Simulation summary

The point defect Al_Ga^0 in AlAs2Ga2P [#44] (30-atom supercell, referenced to the pure elements) was studied in PBEsol, where its formation energy equals -0.26 eV.
Within PBE, CaIn2 [P63/mmc] is found to have a density of electronic states g(E) within roughly 0.4 eV on either side of the Fermi level of 0.203 states/eV per atom.
Within PBEsol, the Al4TaTi(010) surface [#38] (5.9 Å thick film) is found to have a γ_surf of 1.98 J/m^2.
Within PBEsol, the ordered Ga0.5In0.5P0.5Sb0.5(11-20) surface [#160] (6.4 Å thick film) is found to have a mean nearest-neighbour distance of 2.463 Å, a slab thickness d between the centres of the outermost atoms of 4.885 Å and a shortest interatomic contact of 2.308 Å.
The point defect Sb_Hg (next to 1 S and 3 Se) in ordered HgS0.5Se0.5 [#156] (substituted fraction x = 1/16) was studied in AM05 (remark: doubtful: it includes the strain energy of another functional's geometry), where its substitution energy E_sub equals 1.35 eV.
Within WC, P substituting for O (site 4 of 4) in MgTa2O6 [Pmn21] (1 in 24) is found to have a M_tot per cell of 1 μ_B and a largest on-site spin moment of 0.529 μ_B.
The point defect Ni_Fe (12-fold site) in AsFe2 [#129] (substituted fraction x = 1/16) was studied in r2SCAN, where its density of electronic states g(E) within roughly 0.4 eV on either side of the Fermi level equals 0.581 states/eV per atom, its spin polarisation near the Fermi level equals -32.91 %, its M_tot per cell equals 41.64 μ_B and its largest on-site spin moment equals 2.954 μ_B.
Experiment gives the (110) surface of InP (F-43m) an ionisation energy of 5.69 eV ((110) face, photoelectric threshold). Within PBE+D3(BJ), the zinc blende InP(110) surface (6.3 Å thick film) is found to have a valence band maximum below the vacuum level of 5.23 eV.
The point defect Sb_Ge in ordered Si0.75Ge0.25C [#215] (substituted fraction x = 1/4) was studied in r2SCAN+rVV10 (remark: doubtful: it includes the strain energy of another functional's geometry), where its substitution energy E_sub equals 3.33 eV.
A 2D form of SSeW [#8] (1-layer slab) was studied in LDA, where its cleavage energy equals 0.28 J/m^2.
Within PBEsol, ordered In0.5Al0.5As0.5P0.5 [#25] is found to have a length of lattice vector a of 4.067 Å, a b-axis lattice constant of 4.094 Å and a lattice parameter c of 5.770 Å.
Within LDA, the cubic GaSb(110) surface (8.8 Å thick film) (remark: doubtful: it includes the strain energy of another functional's geometry) is found to have a γ_surf of 0.63 J/m^2.
Within PBE, the AlRu2Ta(110) surface [#123] (8.8 Å thick film) is found to have a work function φ of 4.66 eV.
A 2D form of MoNbSe4 was studied in PBEsol, where its work function φ equals 5.51 eV.
Within r2SCAN+D3(BJ)-ATM, the point defect V_Pt^0 in a sheet of HfPtSe2Te2 (simulation box of 36 atoms) (remark: doubtful) is found to have a density of electronic states g(E) within roughly 0.4 eV on either side of the Fermi level of 0.220 states/eV per atom.
Within PBEsol, the point defect Zn_Ag in AgLi2P [#194] (substituted fraction x = 1/6) is found to have a density of electronic states g(E) within roughly 0.4 eV on either side of the Fermi level of 0.102 states/eV per atom.
The (100) surface of TiNbP2 [Imm2] (8.3 Å film) was studied in rev-vdW-DF2, where its work function φ equals 4.71 eV.
The point defect Ag_Au in Au2CaCd [#225] (substituted fraction x = 1/16) was studied in r2SCAN, where its density of electronic states g(E) within roughly 0.4 eV on either side of the Fermi level equals 0.355 states/eV per atom.
Within PBE+D3, a (010) film of Si2N2O (about 8 Å thick) is found to have a valence band maximum below the vacuum level of 6.57 eV.
Within r2SCAN, Ba3TaTi2O9 [P-3m1] is found to have a density of electronic states g(E) within roughly 0.4 eV on either side of the Fermi level of 0.214 states/eV per atom.
HfPRu [#157] was studied in LAK, where its density of electronic states g(E) within roughly 0.4 eV on either side of the Fermi level equals 0.441 states/eV per atom.
Experiment gives undoped In0.5Ga0.25Al0.25P (alloy, F-43m) a band gap of 2.25 eV (disordered alloy, at direct-indirect crossover composition). Within PBEsol, the point defect V_Al^0 in ordered In0.5Ga0.25Al0.25P [#82] (simulation box of 32 atoms) is found to have a theoretical max. energy gap near E_F of 1.137 eV and a theoretical E_LUMO − E_HOMO of 0.000 eV.
The point defect Sn_Si^0 (site 4 of 13) in Si13Sn [#8] (simulation box of 42 atoms) was studied in PBEsol, where its average outward displacement of the defect's nearest neighbors equals 0.174 Å and its largest atomic shift in the host crystal equals 0.181 Å.
Au3Cd2 [#12] was studied in SevenNet-0 (machine-learned potential), where its wavenumber of the lowest-lying optical phonon at the Brillouin zone centre (negative if imaginary) equals 42.47 cm-1.
Within r2SCAN+D3(BJ)-ATM, the point defect Zn_Al in CuAu-ordered Al0.5Ga0.5N (substituted fraction x = 1/8) (remark: doubtful: the moment doesn't fit the electron count, so bands are partly filled on this k-mesh) is found to have a M_tot per cell of 0.661 μ_B and a largest on-site spin moment of 0.080 μ_B.
When AsB (F-43m) is measured, the density is 5.22 g/cm³. AsB [#187] was studied in rev-vdW-DF2, where its length of lattice vector a equals 3.388 Å, its lattice parameter c equals 7.365 Å, its ρ_calc equals 3.888 g/cm3, its mean nearest-neighbour distance equals 1.956 Å and its mean interlayer d-spacing equals 3.683 Å.
A 2D form of InSbSeTe2 [#160] (1-layer slab) was studied in PBE+D3(BJ), where its E_form equals -0.17 eV/atom.
the Pb2Se2SnTe(100) surface [#71] (6.5 Å thick film) was studied in WC (remark: doubtful: it includes the strain energy of another functional's geometry), where its γ_surf equals 0.55 J/m^2.
Within PET-OMat-S (machine-learned potential), ordered Al0.5Ga0.5P0.5Sb0.5 [#6] is found to have a bulk modulus B of 57 GPa.
Within PBEsol, the point defect I_Se in Pb3S2Se [#139] (substituted fraction x = 1/5) is found to have a substitution energy E_sub of 0.59 eV.
O6Sn5Zn [#6] was studied in LDA, where its directional harmonic mean hole mass ⟨1/m_h*⟩⁻¹ equals 0.874 m_0.
Within SevenNet-0 (machine-learned potential), the CoGeNiSi(010) surface [#26] (5.8 Å thick film) is found to have a γ_surf of 1.68 J/m^2.